Computed values

Q: What does LDA give for RuAl5 in P-3m1?
A: The volume is 15.1 Å³/atom.

Task: estimate the HSE06 result for CuNbO3 in C2/m (+2% biaxial strain in the (001) plane).
Answer: volume 14.5 Å³/atom
Measurements on unstrained CuNbO3 (C2/m) find a volume of 13.54 Å³/atom (diffraction).

Task: estimate the r2SCAN result for the aluminum phosphide Al2P in P-3m1, trigonal.
Answer: volume 16.8 Å³/atom

Task: estimate the r2SCAN result for lutetium oxyorthosilicate (Lu2SiO5) in C2/c, monoclinic.
Answer: volume 11.1 Å³/atom
In the lab, Lu2SiO5 (P21/c) shows a volume of 12.04 Å³/atom (diffraction).

Task: estimate the PBEsol+D3 result for CaAgLaGa intermetallic in F-43m, cubic.
Answer: volume 24.6 Å³/atom

Task: estimate the r2SCAN result for SrZnCuGe2 in I-4m2.
Answer: volume 19.2 Å³/atom

Q: What does r2SCAN+rVV10 give for Ga2In2Se3Te in Cm, monoclinic (+1% biaxial strain in the (100) plane)?
A: The volume is 28.8 Å³/atom.

Task: estimate the PET-OMAD-S (machine-learned potential) result for K2HgSnSSe3 in Cm.
Answer: volume 30.2 Å³/atom

Task: estimate the PBEsol result for lithium peroxide (LiO) in C2/m, monoclinic.
Answer: volume 8.8 Å³/atom
Experimentally, LiO (P63/mmc) has a volume of 8.37 Å³/atom (diffraction).

Q: What does MS1 give for GeSi2 in P-3m1 (at 0.5 GPa)?
A: The volume is 20.8 Å³/atom.

Q: What does PET-OMAD-S (machine-learned potential) give for the lithium lanthanum selenide LiLaSe2 in P-3m1, trigonal?
A: The volume is 25.5 Å³/atom.

Q: What does HSE06 give for the calcium magnesium silicide Ca2MgSi3 in R-3m, rhombohedral?
A: The volume is 20.1 Å³/atom.

Task: estimate the PBEsol result for TaVO5 in P-1.
Answer: volume 11.0 Å³/atom
As measured, TaVO5 (Pnma) has a volume of 16.19 Å³/atom (diffraction).

Q: What does r2SCAN+D3(BJ)-ATM give for In3AlN2PAs in P1, triclinic?
A: The volume is 18.8 Å³/atom.

Task: estimate the r2SCAN+D3(BJ) result for Li2Cu in I4/mmm.
Answer: volume 13.8 Å³/atom

Q: What does r2SCAN give for Pt2Cu5Ag intermetallic in I4/mmm, tetragonal?
A: The volume is 13.2 Å³/atom.

Task: estimate the GFN1-xTB (tight binding) result for Ga2AlP2As in P-3m1 (at 6 GPa).
Answer: volume 17.1 Å³/atom

Task: estimate the r2SCAN+D3(BJ) result for AsSe2 in C2/m, monoclinic.
Answer: volume 25.5 Å³/atom

Q: What does r2SCAN give for Cd4S3Se in P-4m2, tetragonal?
A: The volume is 26.2 Å³/atom.

Task: estimate the PBEsol result for TiNb5 intermetallic in Cmmm, orthorhombic.
Answer: volume 17.3 Å³/atom

Q: What does HSE06 give for the titanium lead germanide Ti8PbGe3 in Imm2, orthorhombic?
A: The volume is 16.3 Å³/atom.

Q: What does EAM (force field) give for Zr2Fe2Al intermetallic in Immm, orthorhombic (-1.5% uniaxial strain along [100])?
A: The volume is 16.6 Å³/atom.

Q: What does PET-OMat-S (machine-learned potential) give for SnCdSeTe in R-3m, rhombohedral?
A: The volume is 28.3 Å³/atom.

Task: estimate the MS1 result for Ti2TaCu3 in P2/m.
Answer: volume 14.2 Å³/atom

Task: estimate the r2SCAN result for Nb6Mo4CoRu intermetallic in I4/mmm, tetragonal.
Answer: volume 16.3 Å³/atom

Task: estimate the r2SCAN result for the yttrium gallium antimonide Y2GaSb4 in P-4m2, tetragonal.
Answer: volume 27.3 Å³/atom

Task: estimate the HSE06 result for Sc2O2Se in P-3m1, trigonal (-1% uniaxial strain along [0001]).
Answer: volume 14.3 Å³/atom

Task: estimate the r2SCAN result for orthorhombic palladium monosilicide (-2.4% biaxial strain in the (100) plane).
Answer: volume 14.5 Å³/atom
In the lab, unstrained PdSi (Pnma) shows a volume of 14.65 Å³/atom (diffraction).

Task: estimate the optPBE-vdW result for Sr2AlNbO6 in I4/m (remark: doubtful).
Answer: volume 12.1 Å³/atom

Q: What does LDA give for Zn4Hg4Se5S3 in P1, triclinic?
A: The volume is 23.5 Å³/atom.

Task: estimate the rVV10 result for Ge2S3 in R-3 (+2% uniaxial strain along [0001]).
Answer: volume 22.0 Å³/atom

Q: What does r2SCAN+SOC give for HfZrGe2O8 in Cm?
A: The volume is 12.2 Å³/atom.